- ordered W0.75Mo0.25S2 [P-6m2, hexagonal], -4.5% equibiaxial strain in (0001): GW (G0W0@PBEsol) theoretical Eg 1.42 eV; vs measured: W0.75Mo0.25S2 (alloy, P63/mmc): optical gap 1.9 eV (1 layer, reflectance contrast at room temperature)
- CoV2RuO6 [R3, rhombohedral], +1% equibiaxial strain in (0001): MACE-MPA-0 (machine-learned potential) strain energy 1.294 meV atom⁻¹, ⟨σ∥⟩ (tension positive) 1.931 GPa
- GeSe, sheet, +1.5% biaxial strain in its plane: r²SCAN conduction band minimum below the vacuum level 3.49 eV
- Pb2ZnI6 [P3m1]: HSE06@PBE theoretical Eg^dir 2.453 eV